Q: What does HSE give for a (101)-oriented film of Cu2Al5 (about 8 Å thick)?
A: The work function is 4.05 eV.

Task: estimate the r²SCAN result for a neutral strontium vacancy (VSr) in Sr2OsH6 (Fm-3m) (72-atom cell).
Answer: mean outward shift of the defect site's first shell of neighbours 0.109 Å and largest shift of a host atom 0.127 Å

Q: What does r²SCAN give for a neutral tantalum vacancy (VTa) in Ti3TaN (Pm-3m) (40-atom cell, from the pure elements)?
A: The formation energy is 2.06 eV.

Task: estimate the r2SCAN+D3(BJ) result for neutral oxygen in an interstitial position (O_i) in In3Ga5Se4S4 (P1) (32-atom cell, from the pure elements).
Answer: formation energy -1.74 eV

Task: estimate the mBEEF result for TaPtSi (F-43m).
Answer: density of states within about 0.4 eV of the Fermi level 1.010 states/eV per atom

Task: estimate the r²SCAN result for the Ba3IrO7 (100) surface (P4/mbm) (7.8 Å film) (remark: doubtful).
Answer: net magnetic moment 0.09 μB per atom

Task: estimate the HSE result for a neutral chlorine vacancy (VCl) in a sheet of AgBrCl (36-atom cell) (remark: doubtful: the run may have ended in a false, metastable or unconverged electronic or spin state).
Answer: density of states within about 0.4 eV of the Fermi level 0.646 states/eV per atom

Experiment gives undoped LiO (P63/mmc) an optical gap of 3.0 eV (powder, 295 K, UV/Vis diffuse reflectance).
Q: What does HSE give for a gold dopant on a lithium site (AuLi) (site 2 of 2) in hexagonal LiO (P63/mmc) (25% Au)?
A: The computed widest gap near the Fermi level is 2.329 eV and the computed gap between filled and empty levels is 2.329 eV.

Task: estimate the HSE result for B substituting for C in V4ZnGeC2 (P-6m2) (1 in 8).
Answer: substitution energy 0.68 eV

Q: What does r²SCAN give for the (010) surface of MgHgS2 (Cm) (6.2 Å film)?
A: The surface energy is 0.48 J/m².

Q: What does SevenNet-l3i5 (machine-learned potential) give for In2Ga2STe3 (R3m)?
A: The formation energy is -0.28 eV per atom.

Q: What does SG4 give for a neutral mercury vacancy (VHg) (site 3 of 3) in CdHg6ZnSe8 (P-42m) (32-atom cell)?
A: The computed gap between filled and empty levels is 0.000 eV.

Task: estimate the LDA result for Ba2AuSn3 (Fmmm).
Answer: density of states within about 0.4 eV of the Fermi level 0.419 states/eV per atom

Experimentally, Co2Si (Pnma) has a = 4.918, b = 3.738, c = 7.109 Å (diffraction, on the paper's own axes).
Q: What does r²SCAN give for alpha-Co2Si?
A: The lattice constant a is 4.853 Å, the lattice constant b is 3.704 Å and the lattice constant c is 6.967 Å.

Q: What does GGA-PBEsol give for VCr5 (Cmmm)?
A: The formation energy is -0.05 eV per atom.

Task: estimate the EAM (force field) result for the Ti3AuAl2 (110) surface (P4/mmm) (8.0 Å film).
Answer: surface energy 1.11 J/m²

Task: estimate the r2SCAN+rVV10 result for V4W3Cr (P4/mmm).
Answer: computed band gap 0.00 eV

Task: estimate the WC result for an yttrium dopant on a scandium site (YSc) in ScRhGe (Pnma) (1 in 8).
Answer: density of states within about 0.4 eV of the Fermi level 0.501 states/eV per atom

Task: estimate the r²SCAN result for the La3PdSn3Ge2 (10-10) surface (P-62m) (13.2 Å film).
Answer: mean distance to the nearest neighbour 2.909 Å, distance between the film's outermost nuclei 11.82 Å and shortest distance between two atoms 2.726 Å

Task: estimate the r²SCAN result for the BaMgAu2Zn2 (10-10) surface (P-3m1) (7.8 Å film).
Answer: surface energy 0.82 J/m²

Q: What does HSE give for a neutral Se-on-Cu antisite in Ba4Cu3O6Se (Im-3m) (28-atom cell)?
A: The density of states within about 0.4 eV of the Fermi level is 0.131 states/eV per atom.

Task: estimate the HSE result for AlIn2As3 (Cmc21).
Answer: bulk modulus 64 GPa

Q: What does HISS+SOC give for the Tl4ZrTe4 (110) surface (C2/m) (8.1 Å film)?
A: The computed smallest direct gap is 1.604 eV.

Task: estimate the r²SCAN result for the LiSrBi (100) surface (P4/nmm) (7.2 Å film).
Answer: electron affinity 2.36 eV